## rhombohedral SSeSr2 [#166]
HSE06 results
calculated band gap: 3.19 eV

## tetragonal F6InLuRb2 [#87]
DD-r2SCANH with spin-orbit coupling results
calculated band gap: 6.64 eV

## Sr2SiS4 [P21]
DD-r2SCANH with spin-orbit coupling results
calculated band gap: 4.94 eV
experiment: Sr2SiS4 (monoclinic P21/m): band gap = 4.35 eV (powder, diffuse reflectance)

## hexagonal BaCl6Pb2 [#189]
HSE06 results
calculated band gap: 4.21 eV

## YbCu5 [P6/mmm]
BEEF-vdW results
calculated band gap: 0.00 eV

## ZnGeN2 [Pmc21]
an optimally tuned hybrid with spin-orbit coupling results
calculated band gap: 2.98 eV
experiment: ZnGeN2 (Pna21): band gap = 3.4 eV (vapor-liquid-solid grown, photoluminescence)

## orthorhombic F4KSc [#63]
PBEsol results
calculated band gap: 6.36 eV

## tetragonal CsF4In [#123]
DD-r2SCANH with spin-orbit coupling results
calculated band gap: 9.75 eV

## rhombohedral As2SnTe4 [#166]
r2SCAN results
calculated band gap: 0.37 eV

## hexagonal GaInO3 [#194]
HSE06 results
calculated band gap: 3.34 eV
experiment: GaInO3 (β-Ga2O3 type, C2/m): band gap = 3.3 eV (approximate)

## Ca3V2O8 [C2/m]
HSE06 results
calculated band gap: 5.09 eV
experiment: Ca3V2O8 (R3c): band gap = 3.55 eV (powder, UV-vis diffuse reflectance)

## monoclinic F6FeLi3 [#5]
r2SCAN+U results
calculated band gap: 3.96 eV

## orthorhombic HNa8O12P3 [#31]
HSE06 results
calculated band gap: 5.62 eV

## orthorhombic CrMgO4 [#63]
HSE06 results
calculated band gap: 3.79 eV

## monoclinic Cl2O3TeZn2 [#14]
HSE06 results
calculated band gap: 5.08 eV

## hexagonal HNbS2 [#194]
HSE06 results
calculated band gap: 2.44 eV